DFT results

Crystal & Space group & Method & Average volume per atom [A^3/atom] & measured \\
\hline
trigonal MoZrHfTe$_{6}$ & P3m1, #156 & r2SCAN+rVV10 & 28.6 & - \\
tetragonal niobium(II) oxide (NbO) & P4/nmm, #129 & optPBE-vdW & 11.9 & NbO (Pm-3m): volume = 12.44 Å³/atom (diffraction) \\